* MgCd2Zn4S7 [Cm], neutral Zn-on-Cd antisite (site 2 of 2), 28-atom cell: GGA-PBEsol calculated widest gap near the Fermi level 1.762 eV, calculated gap between filled and empty levels 1.762 eV
* Cu2CrS4, sheet: HSE calculated widest gap near the Fermi level 1.199 eV, calculated gap between filled and empty levels 1.199 eV
* MgMnBi2S4Br2 [C2/m], arsenic replacing sulfur (4-fold site), 1 of 12 replaced: r2SCAN+rVV10 (remark: not the ground state) calculated widest gap near the Fermi level 0.850 eV, calculated gap between filled and empty levels 0.090 eV
* Ga6Al2NP7 [R3m], sulfur replacing phosphorus (site 3 of 7), 1 of 21 replaced: r²SCAN calculated widest gap near the Fermi level 0.471 eV, calculated gap between filled and empty levels 0.000 eV
* HgB2C8N8 [P-3m1], neutral boron vacancy, supercell of 38 atoms: DD-RSH-CAM (remark: doubtful) calculated widest gap near the Fermi level 4.709 eV
* In3AlAs2Sb2 [Pmm2], neutral aluminum vacancy, supercell of 32 atoms: HSE calculated widest gap near the Fermi level 0.406 eV, calculated gap between filled and empty levels 0.000 eV
* barium indium tantalate [Fm-3m], lutetium replacing barium, 1 of 8 replaced: HSE calculated widest gap near the Fermi level 4.690 eV, calculated gap between filled and empty levels 0.000 eV
* YCuF6 [R-3], neutral F vacancy, 32-atom cell: DD-PBE0 (remark: doubtful) calculated widest gap near the Fermi level 4.109 eV
* Rb5NaO2Te [P4/mmm], neutral sodium vacancy, supercell of 36 atoms: RS-DDH (remark: doubtful) calculated widest gap near the Fermi level 1.011 eV, calculated gap between filled and empty levels 1.011 eV
* TiRuO3 [P21/m]: HSE calculated widest gap near the Fermi level 1.967 eV, calculated gap between filled and empty levels 1.967 eV
* rhombohedral potassium niobate, manganese replacing niobium, 1 of 7 replaced: HSE calculated widest gap near the Fermi level 2.641 eV, calculated gap between filled and empty levels 0.000 eV, largest spin moment on one atom 2.863 μB
* 8H-zinc sulfide, iodine replacing sulfur (site 4 of 4), doped with 12.5% iodine: r2SCANh calculated widest gap near the Fermi level 1.389 eV, calculated gap between filled and empty levels 0.000 eV; vs experiment: undoped ZnS (8H, P63mc): band gap 3.83 eV
* Ag2GeS3 [Cmc21], cadmium replacing silver, doped with 25% cadmium: HSE calculated widest gap near the Fermi level 1.425 eV, calculated gap between filled and empty levels 0.000 eV; vs experiment: Ag2GeS3 (Cmc21): optical gap 2.04 eV (extrapolated as for an indirect gap, at an unstated temperature, by diffuse reflectance, on a polycrystalline sample)
* SrLuCuSe3 [Cmcm]: PBE0-1/3 calculated widest gap near the Fermi level 3.198 eV, calculated gap between filled and empty levels 3.198 eV
* TlGeSbBr6 [P312]: HLE16 calculated widest gap near the Fermi level 2.725 eV, calculated gap between filled and empty levels 2.725 eV
* YScO3 [Pnma]: r2SCANh calculated widest gap near the Fermi level 6.039 eV, calculated gap between filled and empty levels 6.039 eV; vs experiment: YScO3 (phase not stated): band gap 5.8 eV (film, co-sputtered on Ge)